First-principles data

Task: estimate the GGA-PBEsol result for Co2B in I4/mcm, tetragonal (uniaxial strain ∥ [110]: +0.5%).
Answer: mean atomic volume 8.4 Å3/atom
In experiments on unstrained Co2B (I4/mcm), the volume is 8.85 Å³/atom (diffraction).

Task: estimate the PET-OMAD-S+D3(BJ) (machine-learned potential) result for BeCu2GeTe4 in I-4, tetragonal.
Answer: mean atomic volume 24.2 Å3/atom

Task: estimate the r2SCAN+D3(BJ) result for CdHg2Zn2S5 in R3m.
Answer: mean atomic volume 22.8 Å3/atom

Q: What does PET-OMat-S (machine-learned potential) give for MgScIr4 in F-43m, cubic?
A: The mean atomic volume is 16.8 Å3/atom.

Task: estimate the r2SCAN meta-GGA result for TiWO5 in Amm2, orthorhombic (biaxially strained by -2% in the (010) plane).
Answer: mean atomic volume 12.6 Å3/atom

Task: estimate the r2SCAN meta-GGA result for MnRh5 in Cmmm.
Answer: mean atomic volume 13.8 Å3/atom

Task: estimate the HSE06 hybrid DFT result for PbGe4SiN8 in I-4, tetragonal.
Answer: mean atomic volume 11.8 Å3/atom

Q: What does r2SCAN meta-GGA give for PtCu3 in Pmm2, orthorhombic (uniaxial strain ∥ [010]: -2%)?
A: The mean atomic volume is 12.5 Å3/atom.